formula  space group  system  theory  remark  volume [A^3/atom]  observed
HfBa2Se4  I4/mmm, No. 139  biaxial ε_∥ = +1%, (001) plane  PBEsol  -  30.8  -
CrMo3ZrHf  R3m, No. 160  -  r2SCAN  -  17.3  -
Rh3Zr  R-3m, No. 166  -  r²SCAN+SOC  -  15.2  Rh3Zr (Pm-3m): volume 15.14 Å³/atom (diffraction)
Ga3BAsBi3  Cm  -  HSE06  -  26.3  -
AuAgBr3Cl  Cc, No. 9  -  rVV10  -  27.3  -
γ′-Ni3Ti  -  -  MACE-MPA-0 (machine-learned potential)  -  11.8  Ni3Ti (P63/mmc): volume 11.67 Å³/atom (diffraction)
zinc-blende tin monocarbide  -  -  PBEsol  -  15.9  -
HfSeTe  P-3m1, No. 164  -  optB88-vdW  -  28.5  -
BiIn2Pt4Ti4Sb  I-4, No. 82  -  r2SCAN  -  20.1  -
La3Te2O  C2/m, No. 12  -  HSE06  -  27.2  -
SnCu4Sb  P4/mmm, No. 123  -  PET-OMat-S (machine-learned potential)  -  16.3  -
ZrPbP2O8  P-3m1, No. 164  -  LDA  -  13.7  -
KHI2  R-3m, No. 166  -  vdW-DF2  doubtful: it relaxed to a cell whose proportions differ from the given one's by over 8%  44.5  -
MoLi3O3F3  R3, No. 146  -  PET-OMAD-S (machine-learned potential)  -  10.2  -
NaKCd2As2  P4mm  -  PET-OMAD-S (machine-learned potential)  -  25.3  -
MgSb2  I4122, No. 98  -  HSE12s  -  31.0  -
SnO2  C2/m  -  PET-MAD-S 1.6 (machine-learned potential)  -  12.8  SnO2 (P42/mnm): volume 11.92 Å³/atom (diffraction)
CoMn2Ge  F-43m, No. 216  -  LDA  -  11.0  -
SnV2  I4/mmm, No. 139  -  LDA  -  15.0  -
α-plumbous oxide  -  -  r²SCAN+rVV10  -  19.8  volume 19.83 Å³/atom (295 K, diffraction)
BGe2P  I-42d  -  MS-PBEl  -  16.9  -
HgO2 (mercuric peroxide)  Pa-3, No. 205  at 10 GPa  MACE-MPA-0 (machine-learned potential)  -  13.3  HgO2 (Pbca) at ambient pressure: volume 14.62 Å³/atom (diffraction)
LaFBr2  P63/mmc  -0.75% uniaxial strain along [11-20]  PET-MAD-S 1.6+D3(BJ) (machine-learned potential)  -  26.5  -
PtSn2HfS8  C2/m, No. 12  -  HSE06  -  22.8  -